DFT results

PBE run on Mn2SbAs (P-6m2) finished: density of states within about 0.2 eV of the Fermi level = 0.571 states/eV per atom, mean Fermi velocity = 3.881 10⁵ m/s, spin polarisation near the Fermi level = 1.31 %, largest spin moment on one atom = 3.040 μB
PBEsol run on GaY2BSb4 (Pm) finished: density of states within about 0.2 eV of the Fermi level = 0.314 states/eV per atom
PBEsol run on Mg2CuZnO4 (P4mm) finished: density of states within about 0.2 eV of the Fermi level = 0.209 states/eV per atom, spin polarisation near the Fermi level = -38.83 %, largest spin moment on one atom = 0.459 μB
LDA run on Ga3P2Sb (P3m1), with the lattice vectors of Ga3As2Sb finished: density of states within about 0.2 eV of the Fermi level = 0.060 states/eV per atom
AM05 run on SiC (Pmma) finished: density of states within about 0.2 eV of the Fermi level = 0.213 states/eV per atom, mean Fermi velocity = 7.784 10⁵ m/s
PBEsol run on Cu5NiSn2 (Pmm2) finished: density of states within about 0.2 eV of the Fermi level = 0.339 states/eV per atom
PBEsol run on Au2Mg (I4/mmm) finished: density of states within about 0.2 eV of the Fermi level = 0.309 states/eV per atom, mean Fermi velocity = 11.14 10⁵ m/s, shear modulus (Hill average) = 20.06 GPa, Young's modulus (Hill average) = 56.87 GPa, elastic constant C11 = 111.9 GPa, elastic constant C12 = 111.3 GPa
PBEsol run on Tl4AsF (R-3m) (remark: doubtful) finished: density of states within about 0.2 eV of the Fermi level = 0.319 states/eV per atom
rev-vdW-DF2 run on V6GeSi (Pm-3) finished: density of states within about 0.2 eV of the Fermi level = 1.459 states/eV per atom
LDA run on AuMnSb (P4/nmm) finished: density of states within about 0.2 eV of the Fermi level = 0.647 states/eV per atom, spin polarisation near the Fermi level = -25.42 %, largest spin moment on one atom = 3.218 μB; vs experiment: AuMnSb (F-43m): ordered moment = 4.2 μB (for Mn)
SCAN run on SnGeSe4 (P2/m), +2% [001] uniaxial strain (remark: doubtful) finished: density of states within about 0.2 eV of the Fermi level = 0.092 states/eV per atom
optB88-vdW run on Ti3HfCN3 (R3m), under biaxial strain of +4.5% in the (0001) plane finished: density of states within about 0.2 eV of the Fermi level = 0.392 states/eV per atom